Calculated properties

CaMgGa2Al, (100) film, about 11 Å thick, with Sn for the outermost Al / HISS / calculated VBM–CBM gap: 0.00 eV
germanium dioxide(001) slab (space group C2/m, no. 12), 10.5 Å film / r2SCAN / calculated VBM–CBM gap: 3.35 eV [lab value: bulk GeO2 (rutile, P42/mnm): band gap 4.68 eV]
Sn$_{3}$PtRu$_{2}$Mg$_{3}$(10$\bar{1}$0) slab (space group P$\bar{6}$2m, no. 189), 6.5 Å film / HSE06 / calculated VBM–CBM gap: 0.00 eV
TaW4Mo4, (100) film, about 10 Å thick (on the ordered crystal's own axes), with Cr for the outermost Mo / HSE06 / calculated VBM–CBM gap: 0.00 eV
Sr3Pb5O8 (space group Cm) / rev-vdW-DF2 / calculated VBM–CBM gap: 1.38 eV
Be$_{2}$SrN$_{2}$(100) slab (space group I4/mcm, no. 140), 8.4 Å film / TASK / calculated VBM–CBM gap: 3.10 eV
Pt$_{2}$B (space group Pnnm, no. 58) / LDA / calculated VBM–CBM gap: 0.00 eV
MoP (space group Pnma) / optPBE-vdW / calculated VBM–CBM gap: 0.00 eV [lab value: MoP (P-6m2): band gap 0 eV (a metal, no gap)]
Zr6CN3 (space group C2) / AM05 / calculated VBM–CBM gap: 0.00 eV
Sn$_{2}$PbS$_{3}$(11$\bar{2}$0) slab (space group P$\bar{3}$m1, no. 164), 4.1 Å film / sX-LDA / calculated VBM–CBM gap: 1.69 eV
BeRbCl$_{3}$(010) slab (space group Cmc2$_{1}$, no. 36), 20.6 Å film / HSE12s / calculated VBM–CBM gap: 6.47 eV
Cu$_{3}$AsS$_{4}$ (space group P$\bar{4}$3m, no. 215) / HSE06 / calculated VBM–CBM gap: 0.00 eV [lab value: Cu3AsS4 (Pmn21): band gap 1.24 eV]
SnPdRhHf (space group F$\bar{4}$3m, no. 216) / r2SCAN / calculated VBM–CBM gap: 0.00 eV
Fe3Ga2, (10-11) film, about 8 Å thick, with Mo for the outermost Fe / PBEsol+DMFT / calculated VBM–CBM gap: 0.00 eV
Ca2SnS4 (space group Pbam), (100) surface, 17.6 Å film / HSE06 / calculated VBM–CBM gap: 1.41 eV [lab value: bulk Ca2SnS4 (orthorhombic): band gap 2.32 eV]
In3Al2P5 (space group C2/m), (100) surface, 16.2 Å film / r2SCAN / calculated VBM–CBM gap: 0.00 eV [lab value: In3Al2P5 (alloy, P63mc): band gap 2.23 eV (nanostructure, 300 K, photoluminescence)]
B$_{4}$CO$_{4}$ (space group I$\bar{4}$, no. 82) / HISS / calculated VBM–CBM gap: 7.99 eV
RuAsSe (space group P21/c), (001) surface, 8.5 Å film / PBEsol / calculated VBM–CBM gap: 0.00 eV
TiSTe (space group P2/m, no. 10), two-dimensional (2D) nanosheet, 4 layers / rVV10 / calculated VBM–CBM gap: 0.00 eV
CuMg$_{5}$, film, in (10$\bar{1}$0) orientation,, about 9 Å thick ({11-20} on the underlying hexagonal axes) / HSE06 / calculated VBM–CBM gap: 0.00 eV
Y6CuSe3S2 (space group C2/m) / HSE06 / calculated VBM–CBM gap: 0.00 eV
AgAuLaGe$_{2}$(100) slab (space group I$\bar{4}$m2, no. 119), 8.7 Å film / HISS / calculated VBM–CBM gap: 0.00 eV
Ga$_{4}$NiPd$_{2}$Ca (space group R$\bar{3}$m, no. 166) / HSE06 / calculated VBM–CBM gap: 0.00 eV
Zr$_{2}$HfSiC$_{4}$ (space group P3m1, no. 156) / HSE06 / calculated VBM–CBM gap: 1.42 eV